| crystal | space group | case | observed | method | remark | result |
|---|---|---|---|---|---|---|
| βII-trilithium vanadate | - | under 3 GPa | Li3VO4 (Pmn21): a = 6.336, b = 5.456, c = 4.96 Å (powder X-ray diffraction, on the paper's own axes) | DFT-PBEsol | - | a-axis length 6.231 Å; b lattice parameter 5.362 Å; c lattice constant 4.827 Å; density ρ 2.796 g cm⁻³; mean NN distance 1.792 Å; d_min(V–first shell) 1.709 Å |
| Nd2O2S | P-3m1 | - | formation enthalpy -1734 kJ/mol (powder, average of compiled experimental values) | DFT-PBEsol | doubtful: the run may have ended in a false, metastable or unconverged electronic or spin state | formation energy from the elements -3.09 eV atom⁻¹ |
| rhombohedral ClCs2I | R-3m | - | - | MACE-MPA-0 (machine-learned potential) | - | min. optical phonon freq. at Γ (imag. as negative) 42.64 cm-1 |
| ScBN2 | P3m1 | - | - | DFT-PBEsol | without LO-TO splitting | highest Γ-point phonon frequency 1064 cm-1 |
| monoclinic N6SnV5 | C2/m | - | - | DFT (LDA) | - | calculated bandgap 0.00 eV |
| rhombohedral Al2H | R-3m | - | - | DFT-PBE | - | DOS near EF (about ±0.2 eV) 0.302 states/eV per atom; average vF 12.20 10⁵ m/s |
| fluorite-type nickel disilicide | - | -2% [111] uniaxial strain | - | DFT-PBEsol | - | DOS near EF (about ±0.2 eV) 0.301 states/eV per atom; average vF 6.400 10⁵ m/s; strain-induced change in total energy 3.643 meV per atom; σ_uniaxial (tensile > 0) -4.499 GPa |
| trigonal Lu2O9Sc3Y | P3m1 | ε_biax = +3% in the (0001) plane | - | DFT-PBEsol | - | mean atomic volume 12.1 Å³ per atom |
| trigonal Ge2Si3Sn | P3m1 | - | - | DFT (LDA) | doubtful | elastic tensor component C44 45.36 GPa; νH 0.384; empirically predicted hardness HV 2.778 GPa; longitudinal sound velocity vl (polycrystalline) 4.751 km s⁻¹; polycrystalline transverse sound velocity 2.062 km s⁻¹; θD from elastic constants 246.5 K |
| HgZnSe2 | R3m | - | - | Stillinger-Weber (force field) | without LO-TO splitting | highest Γ-point phonon frequency 317 cm-1 |
| hexagonal HfOsSi | P-62m | -1.2% [11-20] uniaxial strain | - | PET-OMAD-S (machine-learned potential) | - | strain-induced change in total energy 2.118 meV per atom; σ_uniaxial (tensile > 0) -3.625 GPa |
| tetragonal yttrium orthotantalate | P-4m2 | under 2.5 GPa | YTaO4 (P2/c) at ambient pressure: volume 12.21 Å³/atom (diffraction) | DFT-PBEsol | - | mean atomic volume 11.1 Å³ per atom |
| hexagonal GePt4V | P-6m2 | - | - | DFT (LDA) | - | DOS near EF (about ±0.2 eV) 0.971 states/eV per atom; DOS spin polarization near EF 28.97 %; highest spin magnetic moment among all atomic sites 0.875 μ_B |
| Ge3Si | P3m1 | +2.4% biaxial strain in the (0001) plane | - | Tersoff (force field) | without LO-TO splitting | highest Γ-point phonon frequency 423 cm-1 |
| monoclinic Al4As2PSb | Cm | constrained to the Ga4PAs2Sb lattice | - | DFT-PBEsol | - | calculated Eg^dir 0.966 eV |
| double perovskite Ca2O6SiTi | - | +2.4% [001] uniaxial strain | - | PET-OMat-S (machine-learned potential) | - | strain-induced change in total energy 4.565 meV per atom; σ_uniaxial (tensile > 0) 5.621 GPa |